| Formula | Symmetry | Case | lab value | Method | Remark | Result |
|---|---|---|---|---|---|---|
| In3GaAs4 | P-4m2 | neutral In-on-Ga antisite, 32-atom cell | undoped In3GaAs4 (alloy, F-43m): band gap 0.57 eV (13 K, photoluminescence) | r2SCAN | - | calculated widest gap near the Fermi level 0.224 eV; calculated gap between filled and empty levels 0.224 eV |
| InAlNSb(11-20) | P3m1 | film thickness 5.8 Å | - | r2SCAN | - | electron affinity 4.76 eV |
| LiSrBi | Pnma | neutral Bi vacancy, 24-atom cell | - | MVS | - | net spin moment of the cell 1.002 μB; largest spin moment on one atom 0.028 μB |
| Cs2KRhF6 | Fm-3m | - | - | r2SCAN | - | formation energy -2.66 eV per atom |
| YB | Cmcm | neutral H interstitial defect, supercell size: 36 atoms, chemical potential limit: B-rich | - | PBEsol | - | formation energy -0.84 eV |
| Ba2SrZn | - | (110) film, about 8 Å thick, with Ca for the outermost Ba | - | vdW-DF2 | - | work function 2.98 eV |
| VPdS2(11-20) | P-6m2 | film thickness 4.6 Å | - | LDA | - | calculated band gap 0.00 eV |
| RuCo2Ni3Al6(100) | P2/m | film thickness 18.1 Å | - | PBEsol | - | density of states within about 0.2 eV of the Fermi level 0.494 states/eV per atom; spin polarisation near the Fermi level 3.30 %; largest spin moment on one atom 0.214 μB |
| CsAuC2(110) | P4/mmm | film thickness 10.0 Å | - | optB88-vdW | - | ionization potential 4.66 eV |
| YCu2Ga2(100) | P4/nmm | film thickness 4.0 Å | - | HSE06 | - | density of states within about 0.2 eV of the Fermi level 0.566 states/eV per atom |
| MgLaRu | P31m | neutral La vacancy, 27 atoms/cell | - | PBEsol | - | density of states within about 0.4 eV of the Fermi level 0.602 states/eV per atom |
| Ca6Sn2NF | Fm-3m | neutral native Ca interstitial, 30 atoms/cell | - | MS-B86bl | doubtful: the moment doesn't fit the electron count, so bands are partly filled on this k-mesh | calculated gap between filled and empty levels 0.000 eV |
| Au4AgCu2Sn5 | P3m1 | neutral Sn vacancy (site 2 of 5), 36 atoms/cell | - | r2SCAN | - | density of states within about 0.4 eV of the Fermi level 0.365 states/eV per atom |
| NpCo2Si2 | I4/mmm | As atom occupying a Si lattice site, 1 in every 10 substituted | - | PBEsol+SOC | not the ground state | density of states within about 0.4 eV of the Fermi level 1.520 states/eV per atom; net spin moment of the cell 16.59 μB; largest spin moment on one atom 2.858 μB; largest orbital moment on one atom, in size 2.848 μB |
| ordered Mg0.5Zn0.5Se(100) | Pna2_1 | film thickness 10.6 Å | - | r2SCAN | - | ionization potential 6.20 eV |
| Ru3Ga2Al(010) | Cmmm | film thickness 19.0 Å | - | PET-OMat-S (machine-learned potential) | - | surface energy 1.60 J/m² |